Computed values

crystal; space group; observed; method; remark; formation energy from the elements [eV per atom]
Ca4Se3Te; Cm; -; MACE-MPA-0+D3(BJ) (machine-learned potential); -; -1.66
platinum silicide; No. 198; PtSi (Pnma): formation enthalpy = -120 kJ/mol, or -0.62 eV/atom (298.15 K); r²SCAN; doubtful: it includes the strain energy of another functional's geometry; -0.43
Co-Fe compound CoFe; No. 65; -; r²SCAN; doubtful: it includes the strain energy of another functional's geometry; -0.12
TiCo3O6 (titanium cobalt oxide); No. 146; -; GGA-PBE; -; -1.56
Co2Ni3Si10 (cobalt nickel silicide); No. 12; -; PET-OMat-S (machine-learned potential); -; -0.42
Cu2In2SSe3; No. 5; -; DFT-LDA; -; -0.47
ordered NiIn1.5Al0.5; No. 65; -; PET-OMat-S (machine-learned potential); -; -0.17
SnSi4Ge11; Pm; -; r²SCAN; -; 0.04
Tl3ClBr2; No. 187; -; GGA-PBEsol; doubtful: it includes the strain energy of another functional's geometry; -0.89
ordered In1.5Al0.5O3; No. 8; -; r²SCAN+D3(BJ)-ATM; doubtful: it includes the strain energy of another functional's geometry; -2.08
Hf2GeTiO8; No. 111; -; r²SCAN+rVV10; doubtful: it includes the strain energy of another functional's geometry; -3.31
Zn5S3Se2; R3m; -; GGA-PBE; -; -0.75
K4CuP2 (potassium copper phosphide); No. 166; -; PET-OMat-S (machine-learned potential); -; -0.29
ReSTe; No. 160; -; SCAN; doubtful: it includes the strain energy of another functional's geometry; 0.00
CrFeRh4Ge2 (chromium iron rhodium germanide); No. 166; -; GGA-PBE; doubtful: it includes the strain energy of another functional's geometry; -0.26
W-Cu compound WCu; No. 166; -; GGA-PBEsol; -; 0.41